Simulation summary

compound & symmetry & case & functional & remark & result & lab value \\
\hline
GaAl2P3 & #156 & ε_biax = -3.6% in the (0001) plane & GLLB-SC & - & calculated smallest valence-to-conduction band gap at the same k-point 3.390 eV & - \\
monoclinic Ga2S3 & - & ε_biax = +2.4% in the (001) plane & SCAN+rVV10 & - & atomic volume 22.4 Å³ per atom & unstrained Ga2S3 (Cc): volume 21.34 Å³/atom (294 K, diffraction) \\
Sc3Te2Se & #164 & -3% strain applied along the [0001] axis & HSE & - & atomic volume 23.2 Å³ per atom & - \\
Cu2Zn4GeSi & #187 & - & LDA & - & calculated band gap 0.00 eV & - \\
Cd2Be2S3Se & #160 & -1% strain applied along the [1-100] axis & SOGGA11 & - & atomic volume 20.7 Å³ per atom & - \\
alpha-WO3 & #130 & - & HSE & without LO-TO splitting & highest phonon wavenumber at q = 0 (without LO–TO splitting) 1110 cm⁻¹ & - \\
Mg3ZnCd & #44 & P = 0.5 GPa & LAK & - & density of states N(E) averaged over approximately E_F ± 0.2 eV 0.269 states/eV per atom & - \\
ScInN2 & I41/amd & - & GGA-PBEsol & - & long-wavelength refractive index n_∞ averaged over polarisation directions 3.089 & - \\